* 3R-AgO$_2$Sc: PBEsol calculated largest eigenvalue gap in the neighborhood of the Fermi level 2.179 eV, calculated HOMO-LUMO gap 2.179 eV [lab value: optical gap 3.8 eV (powder, diffuse reflectance)]
* pyrite-type GeN$_2$ (Pa$\bar{3}$), Br replacing Ge, substitution level 1/8: HSE06 (remark: doubtful) calculated largest eigenvalue gap in the neighborhood of the Fermi level 0.732 eV
* Fe$_6$MgP$_4$ (P$\bar{6}$m2), O replacing P (6-fold site), substitution level 1/12: r²SCAN (remark: doubtful: the cells may be in different spin or electronic states, so their differences needn't come from the stated change) lattice parameter a 6.769 Å, c-axis length 3.355 Å, average of the 6 shortest interatomic distances from the doping site 2.321 Å, relative change in volume per atom 7.117 %
* CdCs$_2$F$_6$Ni (Fm$\bar{3}$m): B1WC (remark: not the ground state) maximum local spin moment 1.758 μB
* NiNb2S6 (C2/m), sheet, 1 layer: LDA work function Φ 5.78 eV
* La$_2$LuO$_6$Y (R3), neutral Y on the La site (site 1 of 2), 30 atoms per supercell, pure elements as reference: BLYP (remark: doubtful: it includes the strain energy of another functional's geometry) energy of formation -0.77 eV
* ordered In$_{0.75}$Ga$_{0.125}$Al$_{0.125}$N (P3m1), neutral interstitial N, 32-atom simulation cell: r²SCAN calculated HOMO-LUMO gap 0.000 eV, calculated largest eigenvalue gap in the neighborhood of the Fermi level 0.219 eV
* CCaFe (P4/nmm): PBEsol (remark: without LO-TO splitting) top zone-centre optical mode 607 cm^-1
* AsClSe, neutral Se on the Cl site in a sheet, 36-atom simulation cell: PBEsol geometric thickness (center to center of the outermost atoms) 3.213 Å, average nearest-neighbor outward relaxation at the defect site -0.104 Å, maximum host-atom displacement 0.128 Å
* Mo$_4$Ta$_3$ (R$\bar{3}$m): vdW-DF-cx DOS near E$_F$ (about ±0.2 eV) 0.482 states/eV per atom
* GaTeY$_2$ (R$\bar{3}$m): r²SCAN lattice parameter a 4.116 Å, c-axis length 22.59 Å
* Al$_2$C$_2$NbZr$_3$ (P3m1), neutral Nb on the Zr site (site 1 of 3), 32-atom simulation cell: r²SCAN DOS near E$_F$ (about ±0.4 eV) 0.364 states/eV per atom
* ScV$_2$(110) surface (I4/mmm), 9.0 Å thick layer: LDA (remark: doubtful: it includes the strain energy of another functional's geometry) E$_{surf}$ 2.17 J m⁻²
* Nb2Mn3Al (P63/mmc), Zr substituting for Nb, 1 in 12: PBEsol+DMFT largest persistent d-electron local moment in the paramagnet 0.898 μB, max. instantaneous d moment 2.186 μB
* CoCuNi$_2$(110) surface (P4/mmm), 3.5 Å thick layer: LDA magnetization M 0.76 Bohr magnetons per atom
* ScPd6Ga2 (C2/m): PBEsol (remark: without LO-TO splitting) top zone-centre optical mode 259 cm^-1